Calculated properties

compound  symmetry  case  functional  remark  result  measured
TiMn5Sn2  Amm2  -  RPBE  doubtful  mean density of states in a window of roughly ±0.2 eV centred on E_F 0.785 states/eV per atom; spin polarisation of the electronic states near the Fermi level -15.45 %; highest spin moment of any atom 2.495 μB  -
AgCo3CuIn  P3m1  -  MACE-MPA-0 (machine-learned potential)  -  second-order elastic constant C11 237.1 GPa; second-order elastic constant C12 102.5 GPa; second-order elastic constant C13 67.30 GPa; second-order elastic constant C33 251.4 GPa; second-order elastic constant C44 20.53 GPa  -
Au2Ge2Te5  P3m1  -  PET-OMat-S (machine-learned potential)  doubtful: it includes the strain energy of another functional's geometry  E_rel (reference: P-3m1 ordering, 29% unlike pairs) 16.22 meV atom⁻¹  -
B6Ce  Pm-3m  +1% strain along the [111] axis, no transverse cell relaxation  PBE  without LO-TO splitting  ω_max(Γ) 1283 cm⁻¹  unstrained B6Ce (Pm-3m): highest zone-centre phonon 1271 cm⁻¹ (single crystal, 300 K, Raman scattering)
GaN3ScY  Pm  -  r²SCAN  -  first-shell ⟨d⟩ at the Ga site 2.201 Å  -
HfO6Sc2Sr  Imm2  biaxially strained by -1.5% in the (001) plane  PBEsol  -  electron band mass 1.27 m_e  -
HfO8TiZr2  I-42m  biaxially strained by -2% in the (110) plane  PBEsol  -  frequency of the lowest Γ-point optical mode (negative values denote imaginary frequencies) 74.94 cm⁻¹  -
CCoSi  F-43m  -  PET-OMat-S (machine-learned potential)  -  formation enthalpy 0.82 eV/atom  -
ordered GeTe0.5Se0.5  -  ultrathin sheet, uniaxial strain of +2% parallel to the shortest primitive vector  rSCAN  doubtful  valence band maximum below the vacuum level 4.68 eV  -
N2OZr2  I4/mmm  -  PBE  doubtful: it includes the strain energy of another functional's geometry  formation enthalpy -2.15 eV/atom  -
AuKO2  Cmcm  +2% strain along the [001] axis, no transverse cell relaxation  PBE+D3  doubtful: the k-points may have missed a band edge, or a crossing of bands  electron band mass 1.20 m_e  -
ReO3-type O3W  -  -1.2% [111] uniaxial strain  r²SCAN  -  strain energy 1.313 meV atom⁻¹; uniaxial tensile stress (negative in compression) -2.382 GPa  -
L12 FeNi3  Pm-3m  +0.5% uniaxial strain along [001]  optB88-vdW  -  net magnetic moment μ 1.16 μB per atom  unstrained Fe0.25Ni0.75 (Pm-3m): saturation moment per atom 1.22 μB (single crystal, 300 K, atomically ordered, volume magnetization)
Cd2IP  -  ultrathin sheet, keeping the Cd2AsI lattice  PBE  -  hole effective mass (harmonic mean over directions) 0.114 m_e  -
Mo4S3Te5  Pm  +3% biaxial strain in the (001) plane  PET-OMAD-S+D3(BJ) (machine-learned potential)  -  V/N 21.6 Å³/atom  -
Fe2PdPt  P4/mmm  -  EAM (force field)  -  bulk modulus K 190 GPa  -
Mg3N8W2Zn3  Pm  biaxially strained by +3% in the (001) plane  PBEsol  -  longest center-to-vertex distance in the Mg coordination polyhedron 2.158 Å; lattice strain Δd/d_0 of the (001) planes -2.574 %  -
CdLaLi2  Fm-3m  keeping the Li2LaIn lattice  PBE  -  mean density of states in a window of roughly ±0.2 eV centred on E_F 1.157 states/eV per atom; mean Fermi velocity ⟨v_F⟩ 2.609 10⁵ m/s; polycrystalline shear modulus in the Voigt-Reuss-Hill approximation 9.86 GPa; Young's modulus (Voigt–Reuss–Hill average) 27.13 GPa; second-order elastic constant C11 50.37 GPa; second-order elastic constant C12 29.32 GPa  -
CoNiPdRu  Pmmm  biaxially strained by +3% in the (001) plane  revPBE  -  net magnetic moment μ 1.13 μB per atom  -
Lu  P63/mmc  -  r²SCAN  -  V/N 29.4 Å³/atom  volume 29.69 Å³/atom (diffraction)
InNbO4  P-4m2  at 4 GPa  MACE-MPA-0 (machine-learned potential)  -  V/N 11.4 Å³/atom  InNbO4 (P2/c) at ambient pressure: volume 11.96 Å³/atom (diffraction)
MnAlSn  P4/nmm  -  SevenNet-l3i5 (machine-learned potential)  without LO-TO splitting  ω_max(Γ) 310 cm⁻¹  -
Fe4CoPtNi4  Pm  +4.5% biaxial strain in the (001) plane  PBE  -  longest center-to-vertex distance in the Ni coordination polyhedron 2.710 Å; lattice strain Δd/d_0 of the (001) planes -3.099 %  -
InO3Sc  P63/mmc  keeping the InGaO3 lattice  GW (G₀W₀@PBE)  -  calculated E_gap 4.08 eV  -